Simulation summary

According to DFT-HSE06, S3BrCl in Pc has a computed lowest direct bandgap of 2.76 eV.
At the DFT-r2SCAN level, TlGe3TeI5 in P3m1 shows a net spin moment of 0.0 μ_B/atom.
At the DFT-r2SCAN level, MoInO4 in C2/m shows an electronic dielectric constant of 6.68.
At the DFT-r2SCAN level, AlBeRe3Si4 in I4mm shows a net spin moment of 0.0 μ_B/atom.
According to DFT-r2SCAN, Ni3AgN in Pm-3m has a ρ_calc of 9.07 g/cm^3, a decomposition energy ΔEd (compound minus competing phases) of 9 meV atom⁻¹, a cohesive energy of the solid of 4.32 eV/atom and a density of states at the Fermi level of 0.64 per eV per atom.
According to r2SCAN+rVV10, NaSbO2 in C2/c has a ρ_calc of 4.91 g/cm^3, a decomposition energy ΔEd (compound minus competing phases) of 16 meV atom⁻¹ and a cohesive energy of the solid of 4.06 eV/atom.
At the r2SCAN+rVV10 level, PI3 in R-3 shows an average volume per atom of 39 A^3/atom.
At the r2SCAN+rVV10 level, Au3KTe2 in P-3m1 shows a computed Kane energy at the minimum direct band gap of 2.42 eV.
At the DFT-r2SCAN level, MgIn2S4 in P-3m1 shows a ΔEf of -1.0 eV/atom.
According to DFT-r2SCAN, Mg2Ho3P4 in R-3m has a ΔEf of -1.5 eV/atom.
According to r2SCAN+rVV10, MoSi2P4 in P63/mmc has an average volume per atom of 19 A^3/atom.
At the PBEsol, at 300 K with vibrations level, Sn3Zr5N in P63/mcm shows a vibrationally corrected PBEsol equilibrium volume at room temperature of 19.50 A^3/atom.
According to r2SCAN+rVV10, CuLi2As in Cmcm has a ΔEf of -0.6 eV/atom.
At the DFT-r2SCAN level, WLiK2Sb3O12 in P312 shows a net spin moment of 0.0 μ_B/atom.
According to DFT-HSE06, beta-MgH2 in Pa-3 has a computed lowest direct bandgap of 4.33 eV.
According to DFT-r2SCAN, VBO4 in I-4 has a ΔEf of -2.5 eV/atom.
According to r2SCAN+rVV10 with independent particles and r2SCAN+rVV10's gap, ZnCd2Te3 in Cc has an ε∞ (IPA) of 7.92 and a spread in the absorption edge across light polarizations of 0.01 eV.
According to DFT-HSE06, Ta4Pb5O15 in R-3m has an average volume per atom of 14 A^3/atom.
According to DFT-r2SCAN, NaCu4As2 in R-3m has a ΔEf of -0.2 eV/atom.
At the HSE06 with spin-orbit coupling level, Pb3Ga4O14P2 in P321 shows a direct–fundamental bandgap difference ΔEg in HSE06 with SOC of 0.33 eV and a valence-band-edge valley splitting calculated with HSE06 of 24 meV.
At the r2SCAN, from the Fermi surface level, Fe2IrGe in F-43m shows an average unscreened plasma frequency of 5.56 eV.
At the HSE06 with spin-orbit coupling level, InSeCl in Cm shows a HSE06 valence-band-edge Rashba constant of 0.60 eV Å, an overall uniaxial spin fraction at the conduction band minimum in HSE06 of 56 %, a direct–fundamental bandgap difference ΔEg in HSE06 with SOC of 0.25 eV, an overall weight of one spin axis in the VB-edge spin texture with the HSE06 hybrid functional of 99 % and a valence-band-edge valley splitting calculated with HSE06 of 0.000 meV.
According to DFT-r2SCAN, Ir6GeP2 in Immm has a width of the hyperbolic energy window of 0.00 eV, a chroma in the L*a*b* color space of 13, a CIE 1976 lightness (L*) of 68, an a* of 11, a b* value of -6 and a solar-weighted absorptance of a planar surface of 31 %.
At the DFT-r2SCAN level, Rh6Ti2B in Fm-3m shows a ρ_calc of 10.00 g/cm^3, a decomposition energy ΔEd (compound minus competing phases) of -62 meV atom⁻¹, a cohesive energy of the solid of 6.09 eV/atom and a density of states at the Fermi level of 0.56 per eV per atom.
At the Boltzmann equation in PET-MAD, on a structure that the potential relaxed and DFT didn't level, Cd5Rb2O6 in P2/c (temperature: 300) shows a mean phonon thermal conductivity κph at room temperature from the Peierls-Boltzmann equation with a learned interatomic potential of 1.13 W/m-K, a phonon thermal conductivity in the direction of highest conductivity at room temperature from Boltzmann transport calculations with an ML potential of 1.28 W/m-K, a κL along the lowest-κ direction at room temperature (MLIP, BTE) of 1.04 W/m-K, a max/min LTC anisotropy at room temperature (MLIP-BTE) of 1.22, a directionally averaged lattice thermal conductivity κL of the isotopically pure crystal at room temperature from the phonon BTE with an ML potential of 1.13 W/m-K and a MLIP-predicted mean relative line width of the phonon modes at room temperature from the Peierls-Boltzmann equation of 4.2 %.
At the r2SCAN+D4 level, Li2ZnO2 in P42/nmc shows an average volume per atom of 10 A^3/atom.
At the DFT-r2SCAN level, fluorite-type MgF2 shows an average volume per atom of 10 A^3/atom. In experiments on MgF2 (P42/mnm), the volume is 10.73 Å³/atom (diffraction).
According to DFT-r2SCAN, ZnCd2Li2 in R-3m has a net spin moment of 0.0 μ_B/atom.
According to DFT-r2SCAN, CaNbO4H in Pca21 (remark: without LO-TO splitting) has a highest Γ-point phonon frequency of 3360 1/cm.
At the DFT-r2SCAN level, Pd2YGe2 in I4/mmm shows an average interband ε2 from 800 to 2500 nm of 24.5, a volume-normalized absorption cross-section of a small spherical particle in water, averaged over λ = 700–1350 nm of 6.6 μm² per μm³ and a volume-normalized absorption cross-section of a small spherical particle in water, averaged over λ = 400–700 nm of 23.8 μm² per μm³.
According to DFT-r2SCAN, Rh5NiTiHf in P4/mmm (element: Ni) has a mean screening shift of the Ni 2p3/2 core level of -0.47 eV.
At the r2SCAN, of the electrons alone, at long wavelengths level, V2ScYO8 in I-4m2 shows an optical index n of 2.076 and an optical birefringence of 0.202.